## Ga$_3$ZnY$_4$ (#123)
BLYP results
atomic volume: 23.9 Å^3/atom

## Zn$_2$PdLaSi (#44)
HSE06 hybrid DFT results
atomic volume: 19.1 Å^3/atom

## NaCl-type ScSe
GGA-PBEsol results
atomic volume: 19.6 Å^3/atom
measured: volume = 20.09 Å³/atom (diffraction)

## PtAg (#123), periodic 3/3 multilayer
GGA-PBEsol results
atomic volume: 15.7 Å^3/atom

## Zn$_3$Cd$_3$S$_2$Se$_4$ (#8)
GGA-PBEsol results
atomic volume: 24.0 Å^3/atom

## Al$_2$Ag$_6$Ca$_3$Sr (#160)
PET-MAD-S 1.6 (machine-learned potential) results
atomic volume: 22.3 Å^3/atom

## InAl4PAs4 (R3m), +2% biaxial strain in the (0001) plane
GFN1-xTB (tight binding) results
atomic volume: 23.1 Å^3/atom

## BiScBa$_2$O$_6$ (#148)
WC results
atomic volume: 14.8 Å^3/atom

## Mg$_2$SrSb$_2$O$_8$ (#148)
PBEsol+D3(BJ) results
atomic volume: 12.8 Å^3/atom

## Pt$_2$MgSi (#139)
HSE06 hybrid DFT results
atomic volume: 14.5 Å^3/atom

## ZrN (#189)
GGA-PBEsol results
atomic volume: 12.9 Å^3/atom
measured: ZrN (Fm-3m): volume = 11.99 Å³/atom (diffraction)

## hexagonal BN
DFT-LDA results
atomic volume: 8.8 Å^3/atom
measured: volume = 9.04 Å³/atom (diffraction)